compound, symmetry, system, theory, volume [Å³/atom], observed
BaZn2Si, R3m, -, DFT-PBEsol, 22.9, -
SiGe11, C222, -, DFT-r2SCAN, 22.6, -
Ba4PBiS, I4mm, -, MACE-MPA-0 (machine-learned potential), 41.8, -
Pb3CdSe4, I4/mmm, at 2 GPa, DFT (LDA), 25.5, -
Cd2Mg5S4Se3, R3m, -, PET-OMat-S (machine-learned potential), 25.5, -
Zr3Ga4, Immm, -, DFT-PBEsol, 18.2, -
WO3, P-42_1m, -, DFT-HSE06, 13.9, WO3 (P21/c): volume 13.22 Å³/atom (diffraction)
KCdN3O6, R3, -, DFT-r2SCAN, 13.6, volume 13.80 Å³/atom (diffraction)
La2Pt3Hg3, Amm2, -1.6% (001) biaxial strain, PET-OMAD-S (machine-learned potential), 21.9, -
Sn3S4SeTe, P3m1, -, r2SCAN+D3(BJ), 25.0, -
orthorhombic In2W3O12, -, -, DFT-r2SCAN, 18.8, volume 18.38 Å³/atom (diffraction)
TaNi, Pm-3m, -, DFT (LDA), 13.7, -